crystal & symmetry & case & method & result & experimental value \\
\hline
monoclinic LiAlSeS & Cc & - & a calculation of effective masses (r2SCAN on HSE06's structure, without spin-orbit coupling) & distance from the holes' edge to the other spin's 0.00 eV & - \\
orthorhombic LuScNi$_2$B$_8$ & Amm2 & - & PBEsol, at 300 K with vibrations & volume at 300 K with vibrations by PBEsol 8.92 Å³ per atom & - \\
rhombohedral KLaSe$_2$ & R$\bar{3}$m & temperature: 300 & Boltzmann equation in PET-MAD, on a structure that the potential relaxed and DFT didn't & share of the lattice thermal conductivity that is tunnelling between modes at 300 K by the Boltzmann equation in a learned potential 2 %; share of the heat-carrying phonons' scattering that is by four-phonon collisions at 300 K by the Boltzmann equation in a learned potential 15 %; free path beyond which half of the heat is carried at 300 K by the Boltzmann equation in a learned potential 20.1 nm & - \\
hexagonal CsAu$_4$ & P6$_3$/mmc & - & r2SCAN+rVV10 & density 9.28 g/cm³; cohesive energy 3.29 eV/atom; states at Fermi level 0.266 per eV per atom & - \\
rhombohedral Li$_9$Y & R$\bar{3}$m & - & r2SCAN & highest zone-centre line's slope with pressure 33.77 cm⁻¹ per GPa; highest zone-centre line's Grüneisen parameter 1.48; highest Raman-active line's slope with pressure 31.19 cm⁻¹ per GPa; least Grüneisen parameter of a zone-centre line above 50 cm⁻¹ 0.59; bulk modulus under hydrostatic pressure 14 GPa & - \\
orthorhombic Na$_2$AgAlP$_2$ & Ibam & - & vdW-DF3-opt2 & calculated band gap 0.9 eV & - \\
triclinic As$_2$Te$_3$O$_{11}$ & P$\bar{1}$ & - & r2SCAN, of the electrons alone, at long wavelengths & birefringence 0.355; refractive index 1.980 & - \\
monoclinic (NO$_2$)BrF$_6$ (nitryl hexafluorobromate) & C2/m & - & r2SCAN+D4 & lowest optical vibration at Γ 44 cm⁻¹; highest vibration at Γ, with the longitudinal shift 2449 cm⁻¹ & - \\
monoclinic ZrBr$_4$ (zirconium tetrabromide) & P2/c & - & r2SCAN+rVV10 & lowest optical vibration 33 cm⁻¹; highest vibration at Γ, with the longitudinal shift 315 cm⁻¹ & - \\
monoclinic K$_2$TiS$_3$ & C2/c & - & r2SCAN & electronic permittivity 4.84 & - \\
cubic KNaPb$_2$O$_3$ & P2$_1$3 & - & HSE06 with spin-orbit coupling & share of the conduction edge's spins on one axis in HSE06 33 %; spin splitting at the conduction edge in HSE06 168 meV; band gap with spin-orbit coupling in HSE06 1.73 eV; share of the valence edge's spins on one axis in HSE06 33 %; spin splitting at the valence edge in HSE06 8 meV; Rashba coefficient of the conduction edge in HSE06 1.26 eV Å & - \\
K3LiCa4(BO3)4 & R3 & - & r2SCAN & calculated band gap 4.5 eV & - \\
K2ZrO3 & C2/m & - & r2SCAN, averaged at 300 K & mean hole mass 2.56 mₑ & - \\
Pd2AuH2 & I4/mmm & - & r2SCAN & formation energy -0.1 eV per atom & - \\
orthorhombic Mg$_4$CdIn & Amm2 & - & r2SCAN & density 4.10 g/cm³; cohesive energy 1.81 eV/atom; states at Fermi level 0.377 per eV per atom & - \\
trigonal LiMo$_2$H$_3$ & P$\bar{3}$m1 & - & r2SCAN & formation energy 0.0 eV per atom & - \\
cubic WSi & P2$_1$3 & - & phonons alone in PBEsol, at 300 K & mean free path of electrons at 300 K 2.0 nm & - \\
tetragonal Rb$_2$CdTiO$_4$ & I$\bar{4}$ & - & LDA & density 4.73 g/cm³ & - \\
orthorhombic Li$_9$Zn$_2$P$_2$F$_7$ & Imm2 & - & r2SCAN & calculated least direct gap 2.01 eV & - \\
tetragonal Li$_2$MgAu$_3$ & P4/mmm & - & r2SCAN & density 11.09 g/cm³; energy above competing phases 4 meV/atom; cohesive energy 3.08 eV/atom; states at Fermi level 0.26 per eV per atom & - \\
cubic Mo$_3$Zn$_2$C & P4$_1$32 & - & r2SCAN & energy of the cheapest swap of two unlike atoms 1.55 eV & - \\
rhombohedral MgAl$_2$Se$_4$ & R$\bar{3}$m & - & G0W0 from r2SCAN (with r2SCAN's spin-orbit coupling added) & calculated least direct gap by G0W0 with spin-orbit coupling 2.75 eV; calculated excess of the least direct gap over the band gap by G0W0 with spin-orbit coupling 0.00 eV & - \\
C11b Ti$_2$Pd & - & - & PBEsol & logarithmic mean energy of the phonons that couple 16.1 meV; product of λ and the phonons' mean square energy 122 meV² & - \\
2H-gallium(II) sulfide & - & - & HSE06 & volume 24 Å³ per atom & volume = 21.57 Å³/atom (diffraction) \\
tetragonal ThPt$_2$B$_2$C & I4/mmm & - & PBEsol & logarithmic mean energy of the phonons that couple 19.5 meV; London penetration depth without defects 55 nm; coherence length without defects 42 nm; spread of the superconducting gap over the Fermi surface 72 %; product of λ and the phonons' mean square energy 1089 meV² & - \\
cubic HfS (hafnium monosulfide) & Fm$\bar{3}$m & - & r2SCAN & formation energy -1.2 eV per atom & - \\
L10 CoNi & - & - & phonons alone in PBEsol, with the spins held in order, at 300 K & phonon-limited resistivity at 300 K 1.89 μΩ cm; phonon-limited mean free path of electrons at 300 K 68.6 nm & CoNi (Fm-3m): resistivity = 24 μΩ cm (298 K) \\
orthorhombic Ga$_3$SbSe$_2$Br$_2$ & Imm2 & - & r2SCAN+rVV10 & net magnetic moment 0.0 μB per atom & - \\
Sc2RhH3 & Immm & - & PBEsol & volume 10 Å³ per atom & - \\
cubic K$_2$Sn$_2$O$_3$ & - & - & PBEsol & share of the other modes' expansion at 300 K that stiffening modes cancel, by PBEsol 0.0 % & - \\
tetragonal BaAgO$_2$ & P4$_2$/mmc & - & r2SCAN & net magnetic moment 0.0 μB per atom & - \\
Sc4Ge3 & I-43d & - & r2SCAN & volume 20 Å³ per atom & - \\